Simulation summary

| crystal | space group | system | functional | remark | result | experiment |
|---|---|---|---|---|---|---|
| Au4Sn | I4/m | - | BEEF-vdW | - | ΔHf -0.04 eV per atom | - |
| rhombohedral Ga2MgS4 | R3m, no. 160 | - | DFT-HSE06 | - | mean atomic volume 19.3 Å³ per atom | Ga2MgS4 (C2/c): volume 20.81 Å³/atom (diffraction) |
| orthorhombic CuO | Cmce, no. 64 | shear strain of +2.25% between the [010] and [100] directions | rev-vdW-DF2 | - | calculated energy band gap 0.00 eV | - |
| wurtzite MgSe | P63mc, no. 186 | uniaxial [11-20] strain of -2.25%, laterally clamped | MN15 | - | calculated min. direct gap 4.827 eV; E_strain 3.181 meV per atom; applied uniaxial stress (σ > 0 for tension) -1.661 GPa | unstrained MgSe (zinc blende, F-43m): band gap 4.05 eV (300 K) |
| Cs4MgCdSn2 | Cm | - | PBEsol+D3(BJ) | doubtful: it includes the strain energy of another functional's geometry | energy relative to the C2/m ordering with 100% unlike pairs 0.645 meV per atom | - |
| β-tridymite SiO2 | - | - | LDA+U | - | calculated min. direct gap 6.024 eV | SiO2 (P42/mnm): optical gap 8.75 eV (single crystal, 290 K, optical absorption threshold) |
| tetragonal Ni2PdHf3 | P4/mmm, no. 123 | - | DFT-PBEsol | - | lowest ω_opt(Γ) (< 0 if imaginary) 51.06 cm⁻¹ | - |
| trigonal ordered Sc0.125In0.75Ga0.125N | P3m1, no. 156 | - | DFT-r2SCAN | - | unit-cell parameter a 3.503 Å; unit-cell edge length c 22.54 Å; mass density 6.346 g/cc; avg. NN distance rNN 2.109 Å | - |